{"formula": "ordered Ba0.5Sr0.5Te", "sg": "R3m, No. 160", "xc": "r²SCAN", "volume [Å³/atom]": 40.9}
{"formula": "AsCl2Br", "sg": "P1, No. 1", "case": "6 GPa", "xc": "DFT-LDA", "volume [Å³/atom]": 21.5}
{"formula": "MgZnSSe", "sg": "R3m", "case": "+1.5% biaxial strain in the (10-10) plane", "xc": "GGA-PBEsol", "volume [Å³/atom]": 22.8}
{"formula": "WMoSiGe3", "sg": "Cm", "case": "+1% uniaxial strain along [100]", "xc": "GGA-PBEsol", "volume [Å³/atom]": 14.6}
{"formula": "ordered Y2Mg0.5Zn0.5", "sg": "P4/mmm, No. 123", "xc": "OFR2", "volume [Å³/atom]": 27.1}
{"formula": "ordered SnS0.2Se0.4Te0.4", "sg": "R3m, No. 160", "xc": "vdW-DF2", "volume [Å³/atom]": 34.1}
{"formula": "scheelite-type ZrSiO4", "case": "ε_biax = +2.4% in the (001) plane", "xc": "PET-OMAD-S+D3(BJ) (machine-learned potential)", "volume [Å³/atom]": 9.9, "measured": "unstrained ZrSiO4 (I41/a): volume 10.09 Å³/atom (diffraction)"}
{"formula": "CsK2AsO4", "sg": "I-42m, No. 121", "case": "10 GPa", "xc": "r²SCAN", "volume [Å³/atom]": 16.8}
{"formula": "Zr3Cu2", "sg": "I4/mmm", "xc": "HSE", "volume [Å³/atom]": 18.7}
{"formula": "ordered In0.8Al0.2Sb0.6P0.4", "sg": "Cm, No. 8", "case": "ε_biax = -0.5% in the (001) plane", "xc": "r2SCAN+D4", "volume [Å³/atom]": 29.4}
{"formula": "In3BN2P2", "sg": "P-4m2, No. 115", "xc": "OFR2", "volume [Å³/atom]": 16.7}
{"formula": "CrB-type YGe", "xc": "r²SCAN", "volume [Å³/atom]": 22.7}
{"formula": "Zr2Ir3Ga2", "sg": "R-3m, No. 166", "xc": "mBEEF", "volume [Å³/atom]": 17.1}
{"formula": "NaBiTe2", "sg": "R-3m, No. 166", "xc": "HSE12", "volume [Å³/atom]": 32.7}
{"formula": "ordered Sn0.5Ge0.5S0.5Te0.5", "sg": "Cm, No. 8", "xc": "HSE", "volume [Å³/atom]": 26.8}
{"formula": "TiNbSe4", "sg": "P2/m, No. 10", "case": "ε_biax = -1% in the (001) plane", "xc": "GFN1-xTB (tight binding)", "remark": "doubtful: it relaxed to a cell whose proportions differ from the given one's by over 8%", "volume [Å³/atom]": 17.3}